First-principles data

1. ScNi₂Si₃ (I4/mmm): r2SCAN (remark: the magnetic order is undecided) largest site-resolved magnetic moment 0.34 μB, magnetization 0.05 T, absolute spin polarisation at the Fermi level 4 %, energy change from FM to the most stable non-FM ordering 0.0 meV per magnetic atom
2. FeO (P4/nmm): r2SCAN largest site-resolved magnetic moment 3.47 μB, magnetization 0.00 T, absolute spin polarisation at the Fermi level 0.0 %; vs measured: FeO (Fm-3m): ordered moment 4.03 μB (for Fe, for the composition Fe₀.₉₉O, at 8 K, by neutron diffraction, on a powder)